* Ta3Rh5 in Cmmm, no. 65, +0.8% biaxial strain in the (001) plane: DFT (PBEsol) (remark: without LO-TO splitting) top zone-centre optical mode 210 cm-1
* Pb4SSe2Te in R3m, no. 160, at 6 GPa: PET-OMAD-S (machine-learned potential) (remark: without LO-TO splitting) top zone-centre optical mode 214 cm-1
* NbNiSi2 in P4/nmm, no. 129: HSE06 hybrid DFT (remark: without LO-TO splitting) top zone-centre optical mode 395 cm-1
* ZnS in P63mc, +1% biaxial strain in the (0001) plane: DFT (PBEsol) (remark: without LO-TO splitting) top zone-centre optical mode 335 cm-1; vs lab value: unstrained ZnS (F-43m): highest zone-centre phonon 277.5 cm⁻¹ (16 K, Raman scattering)
* Cs2LiAgThO4 in Cm, no. 8, on the lattice of Rb2LiAgThO4: DFT (PBEsol) (remark: without LO-TO splitting) top zone-centre optical mode 615 cm-1
* Al2AsSb in R3m, no. 160: r2SCAN meta-GGA (remark: without LO-TO splitting) top zone-centre optical mode 361 cm-1
* Zr2TiS3Se3 in P3m1, no. 156: r2SCAN+rVV10 (remark: without LO-TO splitting) top zone-centre optical mode 343 cm-1
* VS in Pnma, no. 62, -1% biaxial strain in the (001) plane: r2SCAN meta-GGA (remark: without LO-TO splitting) top zone-centre optical mode 412 cm-1
* MgCd3OTe3 in Pm: r2SCAN meta-GGA (remark: without LO-TO splitting) top zone-centre optical mode 496 cm-1
* CaBiO3 in R3, no. 146, at 5 GPa: r2SCAN+D3(BJ)-ATM (remark: without LO-TO splitting) top zone-centre optical mode 632 cm-1
* RuPt in P4/mmm, no. 123, +2.25% shear strain between [100] and [001]: GAM (remark: without LO-TO splitting) top zone-centre optical mode 215 cm-1
* Cu4As in I4/m, no. 87: MACE-MPA-0 (machine-learned potential) (remark: without LO-TO splitting) top zone-centre optical mode 187 cm-1
* HgBeZn2S2Se2 in P2, no. 3, +3% shear strain between [001] and [010]: r2SCAN meta-GGA (remark: without LO-TO splitting) top zone-centre optical mode 466 cm-1
* CaAg2In in Fm-3m, no. 225, at 6 GPa: PET-MAD-S 1.6 (machine-learned potential) (remark: without LO-TO splitting) top zone-centre optical mode 227 cm-1
* 1T-VSe2 in P-3m1, -2% uniaxial strain along [0001]: r2SCAN+D3(BJ) (remark: without LO-TO splitting) top zone-centre optical mode 314 cm-1
* CdScSe2 in R-3m, no. 166: r2SCAN meta-GGA (remark: without LO-TO splitting) top zone-centre optical mode 268 cm-1